Computed values

HSE06 predicts that MgHg$_2$Be$_2$Te$_5$ (R3m, rhombohedral) has a theoretical smallest direct gap of 1.363 eV.
r2SCAN predicts that Sb$_4$Ta$_2$O$_{11}$ (P$\bar{1}$, triclinic) ((001) biaxial strain, ε = +1.5%) has a hole mass (harmonic mean over directions) of 2.259 m_e, an energy relative to the unstrained cell of 2.649 meV/atom and a mean in-plane stress, positive in tension of 1.998 GPa.
CAM-B3LYP gives Sr$_3$SnS (Pm$\bar{3}$m, cubic) a theoretical smallest direct gap of 2.644 eV.
MS-B86bl predicts that Sr$_2$Pd$_4$As$_3$Pb (P$\bar{4}$m2, tetragonal) (-2.25% biaxial strain in (110), no Poisson relaxation) (remark: doubtful) has an energy relative to the unstrained cell of 14.29 meV/atom.
MS-B86bl predicts that CaSc2Te4 (I422) (on the lattice of CaAl2Te4) has a theoretical band gap of 0.85 eV.
vdW-DF3-opt1 gives Au2In2Sb (P-3m1) (+1% biaxial strain in the (0001) plane) (remark: doubtful) a density of states within about 0.2 eV of the Fermi level of 0.406 states/eV per atom.
MACE-MPA-0 (machine-learned potential) predicts that Hf$_2$Ti$_2$Mn$_3$Ir (Pmmm, orthorhombic) ((100) biaxial strain, ε = -0.8%) has an energy relative to the unstrained cell of 1.749 meV/atom and a mean in-plane stress, positive in tension of -2.348 GPa.
r2SCAN gives HfPt$_2$S$_3$Se$_3$ (P3m1, trigonal) a hole mass (harmonic mean over directions) of 0.354 m_e.
PBEsol predicts that Mo$_2$Ru (P$\bar{3}$m1, trigonal) has a volume of 14.8 Å³ per atom.
SevenNet-l3i5 (machine-learned potential) gives AgCuF6 (R-3) a volume of 15.2 Å³ per atom.
r2SCAN gives CsAlSe$_2$ (C2/c, monoclinic) a volume of 34.8 Å³ per atom.
LDA predicts that V2Pt2Se7Te (P3m1) (spins ferromagnetic) has a theoretical band gap of 0.00 eV.
PET-OMat-S (machine-learned potential) predicts that Pd3Cu3Ga2 (Pmmm) has a volume of 13.9 Å³ per atom.
PBEsol+DMFT gives Mg$_2$PdO$_3$ (Immm, orthorhombic) (under +2.25% shear between [100] and [010]) a largest lasting moment of a d shell in the paramagnet of 1.621 μB and a largest instantaneous moment of a d shell of 1.712 μB.
PBEsol predicts that calcite-type FeBO$_3$ (remark: doubtful) has a mean electron mass of 1.72 electron masses.
Measurements on BaAlBO3F2 (P-62c) at ambient pressure find an optical gap of 7.52 eV (UV absorption edge). HSE06 gives BaAlBO$_3$F$_2$ (P6$_3$/m, hexagonal) (at p = 4 GPa) a theoretical band gap of 8.64 eV.
Experimentally, ZnV2O6 (C2/m) has a band gap of 2.09 eV (powder, diffuse reflectance). LDA predicts that brannerite-type ZnV$_2$O$_6$ (C2/m, monoclinic) has a theoretical band gap of 2.11 eV.
r2SCAN predicts that In$_3$AlP$_4$ (R$\bar{3}$m, rhombohedral) ([0001] axis strained uniaxially by -3%) has a density of states within about 0.2 eV of the Fermi level of 0.430 states/eV per atom, an energy relative to the unstrained cell of 5.236 meV/atom and a uniaxial stress, positive in tension of -2.660 GPa.
PBEsol gives AgPd$_4$Sn (F$\bar{4}$3m, cubic) a density of states within about 0.2 eV of the Fermi level of 0.582 states/eV per atom, a shear modulus (Hill average) of 34.01 GPa, a Young's modulus (Hill average) of 94.69 GPa, an elastic constant C11 of 178.0 GPa, an elastic constant C12 of 130.3 GPa and an elastic constant C44 of 43.13 GPa.
HSE06 gives RbYIn2I6 (R3) an energy of formation of -1.26 eV per atom.
MACE-MPA-0 (machine-learned potential) gives Ag$_2$CdSiSe$_2$Te$_2$ (C2, monoclinic) a lowest optical phonon at the zone centre (negative if imaginary) of 31.34 cm⁻¹.
HSE06 gives TaW2Al5 (P4/mmm) a density of states within about 0.2 eV of the Fermi level of 0.429 states/eV per atom.
In the lab, FeS (tetragonal anti-PbO type, P4/nmm) shows a Debye temperature of 257 K (single crystal, calorimetric, relaxation calorimetry). SevenNet-0 (machine-learned potential) predicts that FeS (P6$_3$/mmc, hexagonal) has an elastic constant C44 of 59.63 GPa, a Poisson's ratio (Hill average) of 0.301, a longitudinal speed of sound in a polycrystal of 4.875 km/s, a transverse speed of sound in a polycrystal of 2.601 km/s and an elastic Debye temperature of 372.8 K.
MACE-MPA-0 (machine-learned potential) predicts that NbMoCu$_2$Al$_4$ (C222, orthorhombic) has a volume of 14.8 Å³ per atom.
BLYP gives In$_2$ScPd$_3$ (P4/mmm, tetragonal) (remark: doubtful: it includes the strain energy of another functional's geometry) an energy of formation of -0.54 eV per atom.
PBEsol gives K2Se5 (C2/m) (at 4 GPa) (remark: doubtful: the gap is so narrow that the bands may be crossed or inverted) a theoretical smallest direct gap of 0.487 eV.
HSE06 predicts that NaSc2NbO6 (R3) has a theoretical smallest direct gap of 5.501 eV and a median energy of the optical transitions of 9.858 eV.
HSE06 gives Rb3RhO4 (I4/mmm) (-3% uniaxial strain along [100]) a largest spin moment on one atom of 0.920 μB.
r2SCAN predicts that NaLa$_2$TlTe$_4$ (P2/m, monoclinic) has a theoretical smallest direct gap of 1.730 eV.
PBEsol gives Cd$_4$S$_3$Se (Pm, monoclinic) (under +1.5% shear between [100] and [001]) a hole mass (harmonic mean over directions) of 0.274 m_e, an energy relative to the unstrained cell of 0.263 meV/atom and a shear stress of 0.214 GPa.
PBEsol gives PtCo$_5$Al$_6$ (Cmmm, orthorhombic) a net moment of 0.12 μB per atom.
PBEsol gives Fe$_2$PdPt$_6$ (C2/m, monoclinic) a mean distance from the Pt site to its 12 nearest neighbours of 2.731 Å.